First-principles data

rhombohedral Be$_2$CdZn$_2$Te$_5$ (space group R3m)
functional: DD-r²SCANH
theoretical smallest direct gap: 2.682 eV

tetragonal GaAl$_2$As$_3$ (space group I$\bar{4}$m2)
functional: HSE
theoretical smallest direct gap: 2.127 eV

monoclinic Pb$_5$SnTe$_6$ (space group C2/m), under biaxial strain of +2.25% in the (100) plane
functional: rev-vdW-DF2
theoretical smallest direct gap: 0.508 eV

rhombohedral PbSnO$_3$ (space group R$\bar{3}$), at 6 GPa
functional: rSCAN
theoretical smallest direct gap: 3.229 eV
measured: PbSnO3 (Fd-3m) at ambient pressure: band gap = 2.8 eV (powder, UV-vis diffuse reflectance)

rhombohedral Ga$_2$Sc$_2$AlN$_5$ (space group R3m), at 6 GPa
functional: GGA-PBEsol
theoretical smallest direct gap: 1.343 eV

BaSbO3 (space group C2/m)
functional: PBEsol+D3
theoretical smallest direct gap: 1.830 eV
measured: BaSbO3 (breathing-distorted cubic perovskite, Fm-3m): smallest direct gap = 2.54 eV (powder, 300 K, diffuse reflectance spectroscopy)

cubic TaIrSi (space group F$\bar{4}$3m)
functional: GGA-PBEsol
theoretical smallest direct gap: 1.357 eV

weberite-type La3TaO7 (space group Cmcm), -1% uniaxial strain along [100]
functional: GW (G0W0 from r²SCAN)
theoretical smallest direct gap: 5.412 eV
measured: unstrained La3TaO7 (orthorhombic weberite, Cmcm): band gap = 4.6 eV

rhombohedral CsRbSn$_2$O$_3$ (space group R$\bar{3}$m), at 1.5 GPa
functional: HSE
theoretical smallest direct gap: 1.623 eV

monoclinic Cd$_4$Hg$_2$Se$_2$TeS$_3$ (space group C2), at 2 GPa
functional: HSE
theoretical smallest direct gap: 1.155 eV

rhombohedral Sc$_2$MgO$_4$ (space group R3m)
functional: HSE
theoretical smallest direct gap: 5.053 eV

C6Br4O6Ru2 (space group C2/m), at 2 GPa
functional: r²SCAN-L
theoretical smallest direct gap: 2.359 eV